Simulation summary

Zn2SeTe in P3m1
functional: PET-OMAD-S (machine-learned potential)
remark: without LO-TO splitting
top optical phonon: 210 cm-1

zirconium ditelluride (ZrTe2), two-dimensional (2D) nanosheet, biaxial in-plane strain ε = -1.5%
functional: PBEsol
remark: without LO-TO splitting
top optical phonon: 222 cm-1

hafnium ditelluride (HfTe2), two-dimensional (2D) nanosheet
functional: PBE
remark: without LO-TO splitting
top optical phonon: 178 cm-1

Hf2TiNbO8 in Cm
functional: CHGNet 0.3.0 (machine-learned potential)
remark: without LO-TO splitting
top optical phonon: 729 cm-1

HfNbSe4 in P-4m2
functional: MACE-MPA-0 (machine-learned potential)
remark: without LO-TO splitting
top optical phonon: 181 cm-1

ScAl3N4 in Pm-3m
functional: r2SCAN
remark: without LO-TO splitting
top optical phonon: 724 cm-1

RbSrLaWO6 in F-43m
functional: PBE
remark: without LO-TO splitting
top optical phonon: 831 cm-1

FePt2Ni in P4/mmm
functional: r2SCAN
remark: without LO-TO splitting
top optical phonon: 230 cm-1

hexagonal-diamond Ge in P63/mmc, +2.4% uniaxial strain along [11-20], other dimensions held
functional: PET-OMat-S (machine-learned potential)
remark: without LO-TO splitting
top optical phonon: 271 cm-1
measured: unstrained Ge (4-layer polytype, P63/mmc): highest zone-centre phonon = 299 cm⁻¹ (powder, Raman)

La2YTaO7 in Cmmm
functional: SevenNet-0+D3(BJ) (machine-learned potential)
remark: without LO-TO splitting
top optical phonon: 703 cm-1

ω-Nb in P6/mmm
functional: PBEsol
remark: without LO-TO splitting
top optical phonon: 198 cm-1

Pb2HfTiO6 in P4mm
functional: MACE-MPA-0 (machine-learned potential)
remark: without LO-TO splitting
top optical phonon: 720 cm-1

delafossite copper indium oxide, (0001) in-plane biaxial strain of +2.25%, no out-of-plane cell relaxation
functional: PET-OMAD-S (machine-learned potential)
remark: without LO-TO splitting
top optical phonon: 620 cm-1
measured: unstrained CuInO2 (3-layer polytype, R-3m): highest zone-centre phonon = 678 cm⁻¹ (powder, Raman)

LaB12Sn in P4/mmm
functional: MACE-MPA-0 (machine-learned potential)
remark: without LO-TO splitting
top optical phonon: 1211 cm-1

PdPt2 in P-3m1, in the PdNi2 lattice
functional: PET-OMat-S (machine-learned potential)
remark: without LO-TO splitting
top optical phonon: 319 cm-1

Ga3AsSb2 in Imm2, uniaxially strained by -2.4% along [100], zero transverse strain
functional: PET-OMAD-S (machine-learned potential)
remark: without LO-TO splitting
top optical phonon: 252 cm-1

cadmium telluride (CdTe), under biaxial strain of -1% in the (001) plane
functional: SevenNet-0 (machine-learned potential)
remark: without LO-TO splitting
top optical phonon: 130 cm-1
measured: unstrained CdTe (F-43m): highest zone-centre phonon = 141 cm⁻¹ (Raman scattering)

TaPbSe2 in P-6m2
functional: SevenNet-0 (machine-learned potential)
remark: without LO-TO splitting
top optical phonon: 238 cm-1

ScMg2Se3F in P-6m2, -3% biaxial strain in the (0001) plane
functional: PBEsol
remark: without LO-TO splitting
top optical phonon: 390 cm-1

ThPtSn in F-43m
functional: PBEsol
remark: without LO-TO splitting
top optical phonon: 143 cm-1

Y2Cr2O3S3 in P-4m2
functional: MACE-MPA-0 (machine-learned potential)
remark: without LO-TO splitting
top optical phonon: 585 cm-1

GaAl2PAs2 in I-4m2, under biaxial strain of +3% in the (001) plane
functional: PBE
remark: without LO-TO splitting
top optical phonon: 384 cm-1

Nb2CuAl in Pmmm, under biaxial strain of +2% in the (001) plane
functional: PBEsol
remark: without LO-TO splitting
top optical phonon: 341 cm-1

La4N2Te3 in Pnnm
functional: MACE-MPA-0+D3(BJ) (machine-learned potential)
remark: without LO-TO splitting
top optical phonon: 435 cm-1